Simulation summary

Q: What does GGA-PBEsol give for the Cd_Ga defect in tetragonal Au-Ga compound AuGa2 (I4/mmm, tetragonal) (doped at 1 in 16, biaxially strained by -1% in the (001) plane)?
A: The lattice parameter a is 4.258 angstrom, the lattice constant c is 6.283 angstrom, the average distance from the dopant site to its 4 nearest neighbors is 2.720 angstrom and the change in cell volume per atom is 0.764 %.

Q: What does r²SCAN give for Mn substituting for Co in ZrCo4Pd (F-43m) (1 in 16)?
A: The lattice parameter a is 6.824 angstrom, the average distance from the dopant site to its 6 nearest neighbors is 2.447 angstrom and the change in cell volume per atom is 0.993 %.

Q: What does r2SCAN+rVV10 give for the Ta_Pt defect in sudovikovite (PtSe2) (site fraction 1/18)?
A: The lattice parameter a is 3.704 angstrom, the lattice constant c is 5.432 angstrom, the average distance from the dopant site to its 6 nearest neighbors is 2.608 angstrom and the change in cell volume per atom is 2.082 %.

Task: estimate the GGA-PBEsol result for Fe4PdNi5 (Pmmm).
Answer: lattice parameter a 2.525 angstrom, unit-cell parameter b 3.492 angstrom, lattice constant c 12.72 angstrom, volumetric mass density 9.228 g/cc, mean nearest-neighbor separation 2.467 angstrom and average bond length from Fe to its 12 closest atoms 2.497 angstrom

Q: What does r²SCAN give for tetragonal K2Li2SeTe (P4mm, tetragonal)?
A: The lattice parameter a is 4.666 angstrom and the lattice constant c is 7.499 angstrom.

Task: estimate the r²SCAN result for the Fe_Ni defect in trigonal Ni-Cu-Al compound NiCuAl3 (P3m1, trigonal) (16.7% Fe doping).
Answer: lattice parameter a 4.062 angstrom, lattice constant c 4.891 angstrom, average distance from the dopant site to its 11 nearest neighbors 2.525 angstrom and change in cell volume per atom 0.071 %

Q: What does r²SCAN give for monoclinic La4PAsSb2 (P2/m, monoclinic)?
A: The lattice parameter a is 7.750 angstrom, the unit-cell parameter b is 4.474 angstrom and the lattice constant c is 7.812 angstrom.

Task: estimate the HSE result for cubic YGaF6 (yttrium gallium fluoride) (Fm-3m, cubic).
Answer: lattice parameter a 8.121 angstrom, volumetric mass density 3.381 g/cc, mean nearest-neighbor separation 1.926 angstrom and smallest interatomic separation 1.891 angstrom

Task: estimate the r²SCAN result for the Nb_Zr defect (next to 6 P) in rhombohedral Zr4P3S (R-3m, rhombohedral) (site fraction 1/16) (remark: doubtful: the cells may differ in a second way, such as a distortion that only some of them made, so their differences needn't come from the stated change).
Answer: lattice parameter a 3.727 angstrom, lattice constant c 36.79 angstrom and change in cell volume per atom -0.595 %

Task: estimate the r²SCAN result for the In_Ag defect in tetragonal Sr-Ca-Ag compound Sr3CaAg4 (P4/mmm, tetragonal) (site fraction 1/16).
Answer: lattice parameter a 5.463 angstrom, lattice constant c 7.696 angstrom, average distance from the dopant site to its 14 nearest neighbors 3.569 angstrom and change in cell volume per atom 0.754 %

Task: estimate the r²SCAN result for the Na_Ca defect in tetragonal Cs2Ca2PAs (P4mm, tetragonal) (site fraction 1/8).
Answer: lattice parameter a 5.128 angstrom, lattice constant c 8.188 angstrom, average distance from the dopant site to its 4 nearest neighbors 2.990 angstrom and change in cell volume per atom -0.285 %

Q: What does r²SCAN give for Si substituting for Sb (site 7 of 8) in In3AlSb4 (Cm) (1 in 16)?
A: The lattice parameter a is 29.87 angstrom, the unit-cell parameter b is 4.520 angstrom, the lattice constant c is 7.883 angstrom, the average distance from the dopant site to its 4 nearest neighbors is 2.591 angstrom and the change in cell volume per atom is -1.548 %.

Task: estimate the r²SCAN result for Ni substituting for Fe in Sr3Fe2GaO9 (P-3m1) (1 in 6).
Answer: lattice parameter a 5.399 angstrom, lattice constant c 6.626 angstrom, average distance from the dopant site to its 6 nearest neighbors 1.917 angstrom and change in cell volume per atom -0.637 %

Task: estimate the HSE result for the Ir_Ti defect in pseudobrookite MgTi2O5 (site fraction 1/12).
Answer: lattice parameter a 3.732 angstrom, unit-cell parameter b 9.712 angstrom, lattice constant c 10.01 angstrom, average distance from the dopant site to its 6 nearest neighbors 1.997 angstrom and change in cell volume per atom 0.557 %

Task: estimate the r²SCAN result for Sc6ZnIn (P4/mmm).
Answer: lattice parameter a 4.466 angstrom and lattice constant c 8.882 angstrom

Task: estimate the r²SCAN result for WAl3 (C2/m).
Answer: lattice parameter a 16.35 angstrom, unit-cell parameter b 3.610 angstrom, lattice constant c 8.300 angstrom and lattice parameter β (conventional cell) 102.1 deg

Task: estimate the r²SCAN result for orthorhombic Zr2Ti3C5 (zirconium titanium carbide) (Immm, orthorhombic).
Answer: lattice parameter a 3.171 angstrom, unit-cell parameter b 4.514 angstrom and lattice constant c 15.87 angstrom

Task: estimate the r²SCAN result for Ca2Zn2SiGe (P-6m2).
Answer: lattice parameter a 4.227 angstrom and lattice constant c 8.269 angstrom

Q: What does r²SCAN give for the Bi_Cu defect in wurtz-stannite Cu2HgSiSe4 (site fraction 1/8)?
A: The lattice parameter a is 8.052 angstrom, the unit-cell parameter b is 6.939 angstrom, the lattice constant c is 6.718 angstrom and the change in cell volume per atom is 4.119 %.

Q: What does GGA-PBEsol give for the Li_Ag defect (site 2 of 2) in triclinic KAgCdSe2 (potassium silver cadmium selenide) (P-1, triclinic) (site fraction 1/6)?
A: The lattice parameter a is 5.707 angstrom, the unit-cell parameter b is 6.955 angstrom, the lattice constant c is 7.319 angstrom, the average distance from the dopant site to its 2 nearest neighbors is 2.361 angstrom and the change in cell volume per atom is -0.147 %.

Task: estimate the r²SCAN result for NbRhCo4 (F-43m).
Answer: lattice parameter a 6.673 angstrom

Task: estimate the r²SCAN result for MnBi2S4 (P-1) (remark: not the ground state).
Answer: lattice parameter a 3.921 angstrom, unit-cell parameter b 6.653 angstrom and lattice constant c 13.65 angstrom

Q: What does r²SCAN give for the S_As defect in orthorhombic ZnSiPAs (I212121, orthorhombic) (site fraction 1/8)?
A: The lattice parameter a is 5.430 angstrom, the unit-cell parameter b is 5.514 angstrom, the lattice constant c is 10.70 angstrom, the average distance from the dopant site to its 4 nearest neighbors is 2.414 angstrom and the change in cell volume per atom is -0.620 %.

Task: estimate the r2SCAN+D3(BJ) result for epsilon-InSe.
Answer: lattice parameter a 4.023 angstrom and lattice constant c 16.88 angstrom
In experiments on it, a = 4.005, c = 16.64 Å (X-ray diffraction).